Calculated properties

hexagonal Gd2O3; PBEsol+D3(BJ)+U; magnetic moment 2.80 μB/atom
BaMn2P2 (barium manganese phosphide) in P-3m1; MVS; magnetic moment 1.17 μB/atom
NiSnF6 (nickel tin fluoride) in R-3, uniaxial ε_[0001] = -3%, ε⊥ = 0; DD-r2SCANH; magnetic moment 0.25 μB/atom
RuMnTe4 in P2/m; vdW-DF-cx; magnetic moment 0.50 μB/atom
Mn2CoGe (manganese cobalt germanide) in F-43m, uniaxial strain ε = +1.5% along [001]; HSE06; magnetic moment 2.25 μB/atom [expt.: unstrained Mn2CoGe (F-43m): saturation moment per atom 0.7475 μB (polycrystal, 5 K, SQUID)]
SrTiSb (strontium titanium antimonide) in I4/mmm, in the SrScSb lattice; revTPSS; magnetic moment 0.65 μB/atom
FeRhSi2 in P4/mmm, on the lattice of FeCoSi2; mBEEF; magnetic moment 0.26 μB/atom
FeCo4Pd in P2/m; LDA; magnetic moment 1.61 μB/atom
NiWO4 (nickel tungsten oxide) in P2/c, biaxially strained by -3% in the (100) plane; vdW-DF2 (remark: not the ground state); magnetic moment 0.33 μB/atom
WRe3S6Te2 in P3m1; HSE06 (remark: doubtful: the run may have ended in a false, metastable or unconverged electronic or spin state); magnetic moment 0.00 μB/atom
MnIr5 in Cmmm; LDA; magnetic moment 0.31 μB/atom
CaMn2As2 (calcium manganese arsenide) in P-3m1, biaxially strained by +2% in the (0001) plane; r²SCAN (remark: not the ground state); magnetic moment 1.98 μB/atom
MnIrGa in I4mm, on the lattice of MnCoGa; OFR2; magnetic moment 1.03 μB/atom
MgCrTeO6 in P312; r²SCAN; magnetic moment 0.22 μB/atom
Fe-Ga-Pb compound Fe3GaPb2 in P6/mmm; HSE06; magnetic moment 0.00 μB/atom
A15 Fe, biaxially strained by +2.4% in the (001) plane; mTASK; magnetic moment 2.90 μB/atom [expt.: unstrained Fe (bcc, Im-3m): saturation moment per atom 2.2 μB (0 K)]